Crystal	Symmetry	Case	Theory	Remark	Result	experiment
MoB2	Pmmn	-	r²SCAN	-	density 6.839 g/cm^3; average nearest-neighbor distance ⟨dNN⟩ 1.953 Å; unit-cell parameter a 2.922 Å; b lattice parameter 4.629 Å; lattice parameter c 4.221 Å; mean bond length between the Mo site and its 8 nearest neighbours 2.306 Å	MoB2 (phase not stated): density = 7.78 g/cm³ (X-ray density from lattice constants)
SrCaZrPbO6	R3	uniaxial strain ε = +1.6% along [1-100]	r²SCAN	-	unit-cell parameter a 5.873 Å; lattice parameter c 14.34 Å; density 6.141 g/cm^3; average nearest-neighbor distance ⟨dNN⟩ 2.165 Å; minimum distance from Ca to its nearest neighbors 2.382 Å; distance from Ca to its farthest first-shell neighbor 2.482 Å	-
molybdenum diphosphide	Fd-3m	-	PET-MAD-S 1.6 (machine-learned potential)	without LO-TO splitting	highest-frequency Γ mode without LO–TO splitting 515 cm^-1	-
CaZnPH	R-3m	-	PBEsol	-	electron effective mass 0.42 mₑ	-
InGaSTe2	Cc	-1.5% equibiaxial strain in (001)	HSE06	-	calculated minimum direct energy gap 2.094 eV	-
Al3P2As	I-4m2	3 GPa	PET-MAD-S 1.6 (machine-learned potential)	-	volume per atom 20.5 A^3/atom	-
Ba2OsBiO6 (barium osmium bismuth oxide)	R-3	+1.5% strain along the [1-100] axis, no transverse cell relaxation	MACE-MPA-0 (machine-learned potential)	not the ground state; without LO-TO splitting	highest-frequency Γ mode without LO–TO splitting 648 cm^-1	-
InB5Sb6	P3m1	-	PET-OMAD-S (machine-learned potential)	without LO-TO splitting	highest-frequency Γ mode without LO–TO splitting 601 cm^-1	-
YZn3Ni2 intermetallic	Cmmm	-	PBEsol	-	compression modulus 121 GPa	-
TaRh2 intermetallic	Cmmm	-0.8% equibiaxial strain in (001)	HSEsol+SOC	-	calculated VBM–CBM gap 0.00 eV	-
disilver trioxide	Fdd2	uniaxial strain ε = +1.5% along [001]	PBEsol	-	frequency of the lowest Γ-point optical mode (negative values denote imaginary frequencies) 105.2 cm^-1	-
Mo6PtCu intermetallic	Pm-3	-	LDA	-	DOS within ~0.2 eV of EF 0.793 states/eV per atom	-
full-Heusler ScCo2Sn	-	-	r2SCAN+rVV10	-	DOS within ~0.2 eV of EF 0.413 states/eV per atom; average vF 4.343 10⁵ m/s; spin polarisation in the vicinity of the Fermi level 29.43 %; max. atomic spin moment ms 0.877 μ_B	ordered moment = 0.55 μB (for Co, magnetization at 5 K)
CaFeCoP2 (calcium iron cobalt phosphide)	I-4m2	-	HSE06	without LO-TO splitting	highest-frequency Γ mode without LO–TO splitting 399 cm^-1	-
LaIrSb (lanthanum iridium antimonide)	I4_1md	-	MACE-MPA-0 (machine-learned potential)	-	frequency of the lowest Γ-point optical mode (negative values denote imaginary frequencies) 34.73 cm^-1	-
Tl2H2I3Br	Fmm2	+0.5% equibiaxial strain in (001)	HISS	-	frequency of the lowest Γ-point optical mode (negative values denote imaginary frequencies) -53.12 cm^-1	-